DFT (PBE) gives monoclinic HfO2 in P2_1/c (-3% uniaxial strain along [010]) a unit cell dimension a of 5.196 Å, a unit cell dimension b of 5.034 Å, a c-axis length of 5.393 Å, a density of 10.07 g/cm³, a mean nearest-neighbour (NN) spacing of 2.063 Å and a minimum first-shell coordination distance d_min of O of 2.029 Å. Experiment gives HfO2 (P21/c) a = 5.117, b = 5.175, c = 5.291 Å (on the paper's own axes). Experiment gives unstrained HfO2 (monoclinic, P21/c) a density of 10.3 g/cm³ (powder).
DFT (PBE) predicts that Ga5P2Bi3 in Imm2 (-3% biaxial strain in the (100) plane) has a unit cell dimension a of 4.354 Å, a unit cell dimension b of 20.99 Å, a c-axis length of 5.846 Å, a density of 6.449 g/cm³, a mean nearest-neighbour (NN) spacing of 2.498 Å and a minimum first-shell coordination distance d_min of Bi of 2.686 Å.
rev-vdW-DF2 gives SnGeSSe in Pmc2_1 (+1% biaxial strain in the (001) plane) a unit cell dimension a of 3.953 Å, a unit cell dimension b of 4.539 Å, a c-axis length of 10.93 Å, a density of 5.120 g/cm³, a mean nearest-neighbour (NN) spacing of 2.577 Å and a minimum first-shell coordination distance d_min of Ge of 2.518 Å.
DFT (r2SCAN) gives BaSrF2Cl2 in Imma (-0.75% uniaxial strain along [001]) a unit cell dimension a of 6.050 Å, a unit cell dimension b of 6.092 Å, a c-axis length of 14.08 Å, a density of 4.272 g/cm³, a mean nearest-neighbour (NN) spacing of 2.737 Å and a minimum first-shell coordination distance d_min of Cl of 3.126 Å.
DFT (PBE) gives CoBiTe in P2/m (-1.2% uniaxial strain along [100]) a unit cell dimension a of 5.457 Å, a unit cell dimension b of 3.873 Å, a c-axis length of 6.436 Å, a density of 9.673 g/cm³, a mean nearest-neighbour (NN) spacing of 2.581 Å and a minimum first-shell coordination distance d_min of Bi of 2.648 Å.
rev-vdW-DF2 predicts that ordered W0.5Mo0.5O3 in P2_1/m has a unit cell dimension a of 3.840 Å, a unit cell dimension b of 3.738 Å, a c-axis length of 14.20 Å, a density of 6.120 g/cm³, a mean nearest-neighbour (NN) spacing of 1.788 Å and an angle between the a and c axes of the conventional cell of 90.30 degrees.
DFT (PBEsol) predicts that Al4HfZrC5 in R3m (-1% biaxial strain in the (0001) plane) has a unit cell dimension a of 3.288 Å, a c-axis length of 40.94 Å, a density of 5.689 g/cm³, a mean nearest-neighbour (NN) spacing of 2.068 Å, a minimum first-shell coordination distance d_min of Hf of 2.308 Å and a longest Hf–neighbour distance in the first coordination sphere of 2.339 Å.
DFT (PBEsol) gives β-Ga2O3 a unit cell dimension a of 12.28 Å, a unit cell dimension b of 3.050 Å, a c-axis length of 5.813 Å, a density of 5.889 g/cm³, a mean nearest-neighbour (NN) spacing of 1.868 Å and an angle between the a and c axes of the conventional cell of 103.7 degrees. In experiments on Ga2O3 (C2/m), a = 4.982, c = 13.433 Å (298 K, on the paper's own axes) and the density is 5.88 g/cm³ (β, X-ray density).
DFT (PBEsol) predicts that fcc Co (no spin) has a unit cell dimension a of 3.404 Å, a density of 9.925 g/cm³ and a mean nearest-neighbour (NN) spacing of 2.407 Å. In the lab, Co (fcc, Fm-3m) shows a density of 8.8 g/cm³ (298 K). In the lab, Co (β, face-centered cubic, Fm-3m) shows a = 3.544 Å (powder, 291 K, annealed at 793-823 K and quenched, X-ray diffraction).
DFT (PBEsol) predicts that Ho2O2Se in P-3m1 has a unit cell dimension a of 3.782 Å, a c-axis length of 6.766 Å, a density of 8.734 g/cm³ and a mean nearest-neighbour (NN) spacing of 2.392 Å. Experimentally, it has a = 3.807, c = 6.766 Å (diffraction).
DFT (PBEsol) gives ordered Sn0.1Ge0.8Si0.1 in Cm a unit cell dimension a of 13.44 Å, a unit cell dimension b of 4.060 Å, a c-axis length of 9.924 Å, a density of 5.130 g/cm³, a mean nearest-neighbour (NN) spacing of 2.450 Å and an angle between the a and c axes of the conventional cell of 119.5 degrees.
DFT (r2SCAN) gives Hf2Ni3Si4 in Cmce (+2% biaxial strain in the (001) plane) a unit cell dimension a of 5.250 Å, a unit cell dimension b of 13.84 Å, a c-axis length of 6.732 Å, a density of 8.764 g/cm³, a mean nearest-neighbour (NN) spacing of 2.415 Å and a minimum first-shell coordination distance d_min of Ni of 2.302 Å.